- GaAlN<sub>2</sub> (Pmn2<sub>1</sub>, #31): PET-MAD-S 1.6 (machine-learned potential) B<sub>0</sub> 194 GPa
- NiAl3 (R-3m): LDA average volume per atom 13.6 Å³ per atom
- CsCdBr3 (P63/mmc), +0.5% uniaxial strain along [0001]: PBE0 calculated direct band gap 4.660 eV [experiment: unstrained CsCdBr3 (P63/mmc): optical gap = 4.1 eV (experimental value quoted from earlier work)]
- alpha-GeTe, under biaxial strain of +0.75% in the (0001) plane: PBEsol average volume per atom 26.4 Å³ per atom [experiment: unstrained GeTe (Fm-3m): volume = 26.81 Å³/atom (diffraction)]
- InGaZnO4 (R3m), +1.5% biaxial strain in the (0001) plane: r2SCAN harmonic average of the effective mass of holes over crystal directions 1.168 m0
- anti-Th3P4-type La<sub>4</sub>Sb<sub>3</sub>, -0.8% axial strain in the [111] direction: PET-OMAD-S (machine-learned potential) ΔE vs. the undeformed cell 0.319 meV per atom, stress along the uniaxial loading direction (positive for tension) -0.378 GPa
- Ga5AlP3As3 (Cm), +2% uniaxial strain along [100]: PBEsol lattice parameter along the a axis 17.43 Å, b-axis length 3.905 Å, lattice parameter c 7.820 Å, D<sub>calc</sub> 4.448 g/cm^3, average nearest-neighbor distance 2.389 Å, d<sub>min</sub>(Ga–first shell) 2.368 Å
- SnIn2Te4 (I-4m2): PBEsol density of states N(E) averaged over approximately E<sub>F</sub> ± 0.2 eV 0.438 states/eV per atom
- Au<sub>2</sub>Ag<sub>2</sub>In (P3m1, #156): PBEsol average volume per atom 17.9 Å³ per atom
- NbAl<sub>5</sub> (P6<sub>3</sub>22, #182): r2SCAN (remark: doubtful) density of states N(E) averaged over approximately E<sub>F</sub> ± 0.4 eV 0.475 states/eV per atom
- PtGe2 (I4/mmm): AM05 density of states N(E) averaged over approximately E<sub>F</sub> ± 0.2 eV 0.518 states/eV per atom, avg. Fermi velocity v<sub>F</sub> 6.830 10⁵ m/s
- Ba2ZrNbO6 (P4/mmm): PBE (remark: doubtful: it includes the strain energy of another functional's geometry) formation energy -3.03 eV per atom
- Ag<sub>2</sub>VNbO<sub>6</sub> (Fm-3m, #225): MACE-MPA-0 (machine-learned potential) lowest zone-center optical phonon frequency (negative if imaginary) -255.6 cm-1
- Ca<sub>3</sub>Mn<sub>2</sub>O<sub>8</sub> (R-3m, #166): r2SCAN D<sub>calc</sub> 3.677 g/cm^3, average nearest-neighbor distance 1.828 Å, lattice parameter along the a axis 5.419 Å, lattice parameter c 19.08 Å, mean radius of the first coordination shell around the calcium site 2.584 Å
- LuFe4B (P6/mmm): PBE formation energy -0.27 eV per atom
- MnP-type CrP (Pnma, #62): r2SCAN density of states N(E) averaged over approximately E<sub>F</sub> ± 0.2 eV 0.737 states/eV per atom
- TiTaRu<sub>2</sub> (P4/mmm, #123), under biaxial strain of +1% in the (001) plane: PBE avg. Fermi velocity v<sub>F</sub> 3.013 10⁵ m/s
- NbV<sub>3</sub>O<sub>8</sub> (Cmmm, #65): PBE average volume per atom 10.5 Å³ per atom
- Cu2SnGeO6 (R3): PBEsol0 largest on-site spin moment 0.697 Bohr magnetons
- ZrSi3C4 (P3m1): PBEsol D<sub>calc</sub> 3.958 g/cm^3, average nearest-neighbor distance 1.924 Å, lattice parameter along the a axis 3.190 Å, lattice parameter c 10.64 Å, avg. NN distance at the Zr site (4 neighbors) 2.120 Å
- Sr<sub>2</sub>FeB<sub>2</sub>O<sub>6</sub> (P2<sub>1</sub>/c, #14): r2SCAN magnetization M 0.36 μ_B/atom
- BaAu<sub>2</sub>ZrSe<sub>4</sub> (Imm2, #44): r2SCAN density of states N(E) averaged over approximately E<sub>F</sub> ± 0.2 eV 0.187 states/eV per atom
- Zn2SSe (R-3m): PET-MAD-S 1.6 (machine-learned potential) (remark: without LO-TO splitting) highest Γ-point phonon frequency 241 cm-1
- Pb<sub>2</sub>F<sub>2</sub>ClBr (P4mm, #99), -3% axial strain in the [100] direction: r2SCAN one-third of the trace of the high-frequency dielectric tensor 4.402, polarization-averaged long-wavelength refractive index 2.098
- δ-WN (P-6m2, #187): PET-OMat-S (machine-learned potential) B<sub>0</sub> 374 GPa [experiment: bulk modulus = 383 GPa]
- MgGeO<sub>3</sub> (P4mm, #99): PBE+D3(BJ) (remark: doubtful) harmonic average of the effective mass of holes over crystal directions 1.181 m0
- Hf7V (P-6m2), -2% biaxial strain in the (0001) plane: PBEsol (remark: doubtful) out-of-plane strain ε<sub>⊥</sub> for the (0001) orientation 1.834 %
- In<sub>2</sub>AlGaO<sub>6</sub> (P-6m2, #187): HSE06@PBE calculated direct band gap 3.766 eV
- cubic perovskite CaSnO<sub>3</sub> (Pm-3m, #221): PET-OMat-S (machine-learned potential) average volume per atom 13.5 Å³ per atom [experiment: volume = 10.97 Å³/atom (diffraction)]
- InAlO<sub>3</sub> (P6<sub>3</sub>/mmc, #194): PBEsol average volume per atom 10.9 Å³ per atom
- Pd<sub>2</sub>NiB<sub>3</sub> (Cmcm, #63), +1% axial strain in the [010] direction: PBEsol average volume per atom 9.4 Å³ per atom
- ZrNbC<sub>2</sub> (P4/mmm, #123): r2SCAN density of states N(E) averaged over approximately E<sub>F</sub> ± 0.2 eV 0.298 states/eV per atom, avg. Fermi velocity v<sub>F</sub> 7.126 10⁵ m/s